{"formula": "marcasite-type osmium diphosphide", "sg": "Pnnm", "xc": "hybrid DFT (HSE06)", "calculated band-gap energy [eV]": 1.4, "observed": "band gap = 1.13 eV (powder, 298 K, diffuse reflectance)"}
{"formula": "γ′-Ni3Al", "sg": "Pm-3m", "xc": "rev-vdW-DF2", "V/N [Å³ per atom]": 11}
{"formula": "chalcopyrite cadmium tin phosphide", "xc": "vdW-DF-cx", "calculated E_g^dir [eV]": 0.34, "observed": "band gap = 1.17 eV (chalcopyrite, 298 K, direct)"}
{"formula": "Mg3 N4 Si1 Sr1", "sg": "I4₁/a", "case": "on the r2SCAN structure", "xc": "PBE0", "calculated band-gap energy [eV]": 4.5, "observed": "band gap = 3.9 eV (approximate)"}
{"formula": "Cu2 S4 Sn1 Tl2", "sg": "Ibam", "xc": "r²SCAN+D3", "heat of formation [eV per atom]": -0.4}
{"formula": "galena (PbS)", "sg": "Fm-3m", "xc": "DFT (PBE)", "long-wavelength transverse optical (TO) phonon frequency [1/cm]": 42.4, "observed": "zone-centre TO phonon = 67 cm⁻¹ (NaCl type, 77 K)"}
{"formula": "Ga4 Mn1", "sg": "Im3̄m", "xc": "r²SCAN+D3", "P-wave velocity [km/s]": 5.36, "transverse sound velocity [km/s]": 3.28, "θ_Debye [K]": 419, "observed": "Debye temperature = 389 K (cubic PtHg4 type, calorimetric, relaxation calorimetry)"}
{"formula": "Bi2 Ca1 Mg2", "sg": "P3̄m1", "xc": "r²SCAN-L", "heat of formation [eV per atom]": -0.6}
{"formula": "TbScO3", "sg": "Pnma", "xc": "DFT (PBE)", "heat of formation [eV per atom]": -3.5}
{"formula": "KF", "sg": "Fm-3m", "xc": "r²SCAN+D4", "highest vibrational frequency at Γ including longitudinal-transverse optical splitting [1/cm]": 327, "Γ-point LO phonon wavenumber [1/cm]": 327, "observed": "zone-centre LO phonon = 330 cm⁻¹"}
{"formula": "schreibersite (triiron phosphide)", "xc": "r²SCAN+D4", "shear modulus of a randomly oriented polycrystal [GPa]": 75.5, "orientation-averaged Young's modulus [GPa]": 199, "Poisson's ratio (polycrystalline average)": 0.315, "elastic stiffness constant C11 [GPa]": 244, "elastic stiffness constant C12 [GPa]": 176, "elastic stiffness constant C13 [GPa]": 119}
{"formula": "Ba1 F4 Fe1", "sg": "Cmc2₁", "xc": "r²SCAN+rVV10, with HSE06's ε∞", "static dielectric constant ε_0": 10}
{"formula": "β-germanium nitride", "xc": "rVV10", "lattice parameter a [Å]": 8.169, "unit-cell parameter c [Å]": 3.135, "observed": "a = 8.028, c = 3.077 Å (β)"}
{"formula": "α-titanium", "sg": "P6₃/mmc", "xc": "DFT (LDA)", "lattice parameter a [Å]": 2.864, "unit-cell parameter c [Å]": 4.534, "observed": "a = 2.95, c = 4.688 Å (A3 (hcp))"}
{"formula": "Cu1 Mn1 O2", "sg": "C2/m", "xc": "B3LYP", "calculated band-gap energy [eV]": 2.5}
{"formula": "zinc cobaltite (ZnCo₂O₄)", "sg": "Fd3̄m", "xc": "optB86b-vdW", "remark": "without LO-TO splitting", "highest-frequency Γ mode without LO–TO splitting [1/cm]": 695, "observed": "ZnCo2O4 (Fd-3m): highest zone-centre phonon = 717.8 cm⁻¹ (film, resonance Raman)"}
{"formula": "L12 TaRh3", "sg": "Pm-3m", "xc": "r²SCAN-L", "V/N [Å³ per atom]": 15, "observed": "volume = 14.38 Å³/atom (diffraction)"}
{"formula": "Nb₄AlC₃ MAX phase", "xc": "RPBE", "heat of formation [eV per atom]": -0.6}
{"formula": "Mg2Cu", "sg": "Fddd", "xc": "DFT (r2SCAN)", "lattice parameter a [Å]": 5.226, "cell parameter along the b axis [Å]": 8.967, "unit-cell parameter c [Å]": 18.220, "observed": "a = 9.07 Å (oF48, on the paper's own axes)"}
{"formula": "zircon lutetium orthovanadate", "xc": "r²SCAN0", "lattice parameter a [Å]": 6.990, "unit-cell parameter c [Å]": 6.190, "observed": "a = 7.026, c = 6.231 Å (zircon)"}
{"formula": "SrMn2As2", "sg": "P-3m1", "xc": "hybrid DFT (HSE06)", "V/N [Å³ per atom]": 24}
{"formula": "fayalite (iron orthosilicate)", "xc": "DFT (LDA)", "lattice parameter a [Å]": 9.743, "cell parameter along the b axis [Å]": 5.700, "unit-cell parameter c [Å]": 4.970, "observed": "a = 4.816, b = 10.447, c = 6.083 Å (olivine, 10 K, Pbnm setting, neutron powder diffraction, on the paper's own axes)"}
{"formula": "Ba3Zr2S7", "sg": "P42/mnm", "case": "on the r2SCAN+rVV10 structure", "xc": "HISS", "calculated band-gap energy [eV]": 1.9, "observed": "band gap = 1.28 eV (single crystal, 295 K, photoluminescence peak)"}
{"formula": "SrSn2Se4", "sg": "Fdd2", "xc": "BLYP", "remark": "it relaxed far from the starting structure", "lattice parameter a [Å]": 22.999, "cell parameter along the b axis [Å]": 22.319, "unit-cell parameter c [Å]": 15.162, "observed": "a = 21.892, b = 21.893, c = 13.547 Å (293 K, diffraction, on the paper's own axes)"}
{"formula": "Ag7 P3 Pb1 S12", "sg": "P2₁/c", "xc": "RPBE", "remark": "it relaxed far from the starting structure", "lattice parameter a [Å]": 11.231, "cell parameter along the b axis [Å]": 10.478, "unit-cell parameter c [Å]": 22.910, "lattice angle β [°]": 120.32}
{"formula": "Ag1 As1 Se2", "sg": "R3̄m", "xc": "SCAN", "V/N [Å³ per atom]": 21, "observed": "volume = 22.54 Å³/atom (diffraction)"}
{"formula": "chalcopyrite copper iron sulfide", "xc": "PBE0", "heat of formation [eV per atom]": -0.6, "observed": "formation enthalpy = -190.4 kJ/mol (tetragonal, 298 K)"}
{"formula": "alpha-tin", "xc": "vdW-DF2", "elastic stiffness constant C33 [GPa]": 41.2, "elastic stiffness constant C44 [GPa]": 19.3, "elastic stiffness constant C66 [GPa]": 19.3, "observed": "C44 = 36.2 GPa (semiconducting form)"}
{"formula": "cubic strontium chloride", "xc": "DFT (PBE)", "bulk modulus B [GPa]": 34, "observed": "bulk modulus = 33.5 GPa (fluorite, single crystal, 300 K, adiabatic, Hill average from single-crystal elastic constants, ultrasonic pulse)"}
{"formula": "lanthanum tetraboride (LaB₄)", "sg": "P4/mbm", "xc": "optB88-vdW", "V/N [Å³ per atom]": 11, "observed": "volume = 11.21 Å³/atom (diffraction)"}
{"formula": "AlB2-type magnesium diboride", "xc": "PET-OMat, harmonic, on a structure that the potential relaxed and DFT didn't", "remark": "without LO-TO splitting", "highest-frequency Γ mode without LO–TO splitting [1/cm]": 686}
{"formula": "rhombohedral BiI3", "sg": "R-3", "xc": "DFT (r2SCAN)", "lattice parameter a [Å]": 7.702, "unit-cell parameter c [Å]": 21.708, "observed": "a = 7.5 Å"}